First-principles data

According to GGA-PBEsol, monoclinic Pb₂BaO₃ (space group No. 15) has a transverse acoustic velocity vT in polycrystalline form of 1.484 km/s and an elastic-constant Debye temperature TD of 178.8 K. According to GGA-PBEsol, tetragonal AgZrTi (space group No. 107) has a calculated band gap of 0.00 eV. According to non-SCC DFTB (tight binding), tetragonal SiO₂ (space group No. 122) (+1% uniaxial strain along [110]) has a volume per atom of 14.2 Å³ per atom. When unstrained SiO2 (P3221) is measured, the volume is 12.56 Å³/atom (diffraction). At the HSE level, tetragonal MgCaRb₂As₂ (space group No. 115) (remark: doubtful) shows a hole effective mass (harmonic mean over directions) of 1.564 m0. According to EAM (force field), orthorhombic AlPt₄Ti (space group No. 65) (+1% biaxial strain in the (001) plane) (remark: doubtful: it relaxed to a cell whose proportions differ from the given one's by over 8%) has a lowest optical phonon frequency at Γ (imaginary shown as negative) of 72.57 1/cm. According to PBEsol+D4, K2CaH3F (space group Immm) (+0.5% biaxial strain in the (001) plane) has an E_strain of 0.211 meV per atom and a ⟨σ∥⟩ (tension positive) of 0.357 GPa. At the GW (G0W0@PBEsol) level, cubic Ta (space group No. 229) shows a calculated band gap of 0.00 eV. Experimentally, it has a band gap of 0 eV (a metal, no gap). According to r²SCAN, Mg2Cd5Te7 (space group R3m) has an electron effective mass of 0.12 m0. At the HSE level, orthorhombic Sc₂C (space group No. 58) shows a DOS near EF (about ±0.2 eV) of 0.253 states/eV per atom. According to GGA-PBEsol, tetragonal CaRbCsBr₄ (space group No. 107) (on the lattice of CsRbCaCl4) has a lowest optical phonon frequency at Γ (imaginary shown as negative) of 29.38 1/cm, an average high-frequency dielectric constant of 3.136, an orientationally averaged refractive index in the long-wavelength limit of 1.771 and an extraordinary minus ordinary refractive index of 0.004. According to HSE06+D3(BJ), trigonal ReTiS₂Te₂ (space group No. 156) has a volume per atom of 20.7 Å³ per atom. At the BEEF-vdW level, tetragonal Mg₂NaCsP₂ (space group No. 99) shows a lowest optical phonon frequency at Γ (imaginary shown as negative) of -86.22 1/cm. At the PBEsol+SOC level, tetragonal Cu₅Pt (space group No. 123) shows a DOS near EF (about ±0.2 eV) of 0.375 states/eV per atom. According to r²SCAN, TiRhP (space group P-62m) (remark: doubtful) has a phonon-limited basal-plane resistivity at 300 K of 181.5 micro-ohm cm, a c-axis electron-phonon resistivity at 300 K of 115.5 micro-ohm cm, a λep of 0.500 and an electronic mean free path at T = 300 K of 2.481 nm. At the optB88-vdW level, TiIr2Zn (space group P4/mmm) shows a DOS near EF (about ±0.2 eV) of 0.135 states/eV per atom. According to GGA-PBEsol, Fr2Tl2IBr3 (space group Pm) has a B0 of 15 GPa. At the evGW0@PBEsol level, trigonal ZrGe₂O₆ (space group No. 162) shows a calculated band gap of 5.84 eV. According to GFN1-xTB (tight binding), trigonal Ti₅NbC₆ (space group No. 164) has a shear modulus (VRH average) of 150.2 GPa, an aggregate Young's modulus Y (VRH) of 379.7 GPa, a C11 of 465.9 GPa, a C12 of 158.9 GPa, a C13 of 179.5 GPa and a C33 of 442.2 GPa. At the WC level, Si4Ge3Sn (space group Cm) (-3% biaxial strain in the (001) plane, other dimensions held) shows a DOS near EF (about ±0.2 eV) of 0.060 states/eV per atom. According to PET-OMat-S (machine-learned potential), rhombohedral NiCoIn₂Sb₂ (space group No. 160) (+1% biaxial strain in the (10-10) plane, other dimensions held) has an E_strain of 2.371 meV per atom and a ⟨σ∥⟩ (tension positive) of 1.823 GPa. At the r²SCAN level, MgInGa4O8 (space group F-43m) shows a unit cell dimension a of 8.547 Å, a density of 5.808 g cm⁻³ and an average nearest-neighbor distance of 2.025 Å. According to DFT-LDA, triclinic Zn₄CdBeS₂TeSe₃ (space group No. 1) has an electron effective mass of 0.12 m0. According to r²SCAN0, orthorhombic Ta₂O₅ (space group No. 55) has a calculated Eg (direct) of 5.555 eV. In the lab, Ta2O5 (Amm2) shows a band gap of 4.0 eV (powder, diffuse reflectance). At the GGA-PBEsol level, tetragonal Na₂Cs₂OI₂ (space group No. 139) shows a ΔHf of -1.40 eV per atom.